Computed values

At the SCAN level, Sn7Si (space group P3m1) (-0.75% biaxial strain in the (0001) plane) shows a calculated E_gap of 0.00 eV.
According to GW (G0W0 from PBE), Cs₆O₂BrI (space group P4/mmm, No. 123) has a calculated direct gap Eg,dir of 1.095 eV.
According to revPBE, Ca₂MgPbGe₂ (space group P4̄m2, No. 115) (remark: doubtful) has a near-Fermi-level density of states (DOS, window half-width ≈ 0.2 eV) of 0.187 states/eV per atom.
According to DFT (PBEsol), Hg₄Sb (space group R3̄m, No. 166) (external pressure of 4.5 GPa) has an atomic volume of 22.4 Å³/atom.
According to DFT (PBEsol), stumpflite (PtSb) has a near-Fermi-level density of states (DOS, window half-width ≈ 0.2 eV) of 0.469 states/eV per atom and an average electron speed at the Fermi level of 7.819 10⁵ m/s.
At the Stillinger-Weber (force field) level, hexagonal CdSe (under uniaxial strain of -1.5% in the [112̄0] direction) shows an atomic volume of 27.5 Å³/atom. Experiment gives unstrained CdSe (P63mc) a volume of 28.05 Å³/atom (diffraction).
At the PET-OMat-S (machine-learned potential) level, Li₃NbS₂Te₂ (space group Cmm2, No. 35) shows a bulk modulus of 23 GPa.
At the DFT (PBE) level, YSc4N5 (space group Immm) (-1.5% biaxial strain in the (001) plane) shows an elastic strain energy of 7.918 meV atom⁻¹ and an avg. in-plane stress (+ = tension) of -6.780 GPa.
At the DFT (r2SCAN) level, TaWC₂ (space group C2/m, No. 12) shows an atomic volume of 10.8 Å³/atom.
According to GW (G0W0 from PBEsol), Ga₂SeS (space group P6₃mc, No. 186) has a calculated direct gap Eg,dir of 2.122 eV.
According to DFT (PBEsol), La₃FeAl₂O₉ (space group P4/mmm, No. 123) has a near-Fermi-level density of states (DOS, window half-width ≈ 0.4 eV) of 0.185 states/eV per atom and a spin polarization near the Fermi level of -59.02 %.
At the DFT (LDA) level, MnFePtNi (space group Pmmm, No. 47) ((001) in-plane biaxial strain of -2.4%) shows a longest Pt bond length in the first coordination shell of 2.563 Å and an εzz (z normal to the (001) plane) of 2.336 %.
According to DFT (PBE), rhombohedral BaTiO₃ (remark: doubtful: it includes the strain energy of another functional's geometry) has a formation energy of -3.10 eV/atom. In the lab, BaTiO3 (P4mm) shows a formation enthalpy of -394.8 kcal/mol, or -3.424 eV/atom.
At the PET-OMAD-S (machine-learned potential) level, Pb₉Si (space group R3m, No. 160) (remark: without LO-TO splitting) shows a maximum zone-center phonon frequency (no LO-TO splitting) of 254 cm-1.
At the PBE+D3(BJ) level, Cd₅PbS₆ (space group Cm, No. 8) (remark: doubtful: it includes the strain energy of another functional's geometry) shows a formation energy of -0.63 eV/atom.
At the RPBE level, Ti₂PSn (space group P6₃/mmc, No. 194) shows a near-Fermi-level density of states (DOS, window half-width ≈ 0.2 eV) of 0.793 states/eV per atom.
At the revPBE level, TiNbCo4 (space group F-43m) (-3% biaxial strain in the (110) plane) shows a near-Fermi-level density of states (DOS, window half-width ≈ 0.2 eV) of 1.457 states/eV per atom.
According to WC, GaBP₂ (space group R3m, No. 160) ((0001) in-plane biaxial strain of +2%) has a calculated direct gap Eg,dir of 0.962 eV.
At the GW (G0W0 from PBEsol) level, GaAl₂P₃ (space group I4̄m2, No. 119) shows a calculated direct gap Eg,dir of 2.568 eV.
At the DFT (PBE) level, Pt2Si (space group P-62m) (-1.5% uniaxial strain along [1-100]) shows a near-Fermi-level density of states (DOS, window half-width ≈ 0.2 eV) of 0.199 states/eV per atom.
According to DFT (PBEsol), Ga₃AlP₃As (space group R3m, No. 160) (-4.5% (112̄0) biaxial strain, out-of-plane dimension fixed) has an average nearest-neighbour interatomic distance of 2.288 Å, a shortest bond length from As to its first coordination sphere of 2.336 Å and a longest As bond length in the first coordination shell of 2.361 Å.
At the DFT (r2SCAN) level, a sheet of PbMnCl₂I₂ shows a calculated E_gap of 2.94 eV.
At the rev-vdW-DF2 level, B2Te3 (space group R-3c) (remark: without LO-TO splitting) shows a maximum zone-center phonon frequency (no LO-TO splitting) of 654 cm-1.
According to WC, TiFeO₃ (space group R3c, No. 161) has a maximum spin magnetic moment on a single atom of 3.563 μ_B. When TiFeO3 (ilmenite, R-3) is measured, the ordered moment is 4 μB (for Fe).